First-principles data

formula & symmetry & system & method & remark & cell volume per atom [Å3/atom] & experiment \\
\hline
ordered ZnSe₀.₄Te₀.₆ & I4̄m2 & -1.5% uniaxial deformation along [001] & Stillinger-Weber (force field) & - & 26.0 & - \\
Al₃Cu₃Ni & Cm & - & DFT (PBE) & - & 12.8 & - \\
ordered Hf₀.₅Zr₀.₅Ta₀.₅Nb₀.₅O₄ & Cmm2 & +3% uniaxial deformation along [100] & DFT (PBE) & - & 12.8 & - \\
NiCo₂Ge₆ & P3̄m1 & - & vdW-DF-cx & - & 15.2 & - \\
ordered Ga₀.₅In₀.₅As₀.₅Sb₀.₅ & R3m & - & DFT (PBE) & - & 30.1 & - \\
Sb₂Se₃ & Pnma & +2.25% (100) biaxial strain & PBE+D3(BJ) & - & 27.0 & unstrained Sb2Se3 (Pnma): volume 26.92 Å³/atom (diffraction) \\
CrPO₂S₂ & Cmmm & - & MACE-MPA-0 (machine-learned potential) & doubtful: it relaxed to a cell whose proportions differ from the given one's by over 8% & 13.2 & - \\
Cu₄ScY₃ & Im3̄m & +3% (001) biaxial strain & PET-MAD-S 1.6 (machine-learned potential) & - & 20.6 & - \\
AlCrNbC & P6₃mc & - & DFT (PBEsol) & - & 12.6 & - \\
ordered ScTa₀.₅Nb₀.₅O₄ & P2 & - & r2SCAN meta-GGA & - & 11.7 & - \\
ordered Ge₀.₂Si₀.₈C & R3m & - & DFT (PBE) & - & 10.8 & - \\
Na₂H₈AsPO₁₀ & Pm & - & DFT (PBEsol) & - & 9.9 & - \\
CoRh & R3̄m & -1% uniaxial deformation along [11̄00] & CHGNet 0.3.0 (machine-learned potential) & - & 12.7 & - \\
Al₄AgNiCo₂ & Pmmm & - & DFT (PBEsol) & - & 12.5 & - \\
V₂LaLiO₇ & I4̄m2 & +1% uniaxial deformation along [110] & DFT (PBEsol) & - & 11.7 & - \\
HfTaGeO6 & Imm2 & at 5 GPa & r2SCAN meta-GGA & - & 10.0 & - \\
YbTe & Fm3̄m & - & PET-OMat-S (machine-learned potential) & - & 27.7 & volume 32.31 Å³/atom (diffraction) \\
PtCu & P-6m2 & - & PW91 & - & 14.1 & - \\
Hf3NbC2N2 & Cm & -1.5% uniaxial strain along [001] & DFT (PBE) & - & 11.8 & - \\
RuSTe & Cm & - & DFT (PBEsol) & - & 19.7 & - \\
Sb₂Te₂S & R3m & - & PBE+D3(BJ) & - & 28.4 & - \\
GaScGeSiO₇ & P1 & -1% (001) biaxial strain & r2SCAN meta-GGA & - & 11.1 & - \\
Pb8C5Ge3 & Pm & at 10 GPa & DFT-LDA & - & 17.8 & - \\
OsSr₂NaS₆ & Fm3̄m & pressure: 3 GPa & MACE-MPA-0 (machine-learned potential) & - & 22.5 & - \\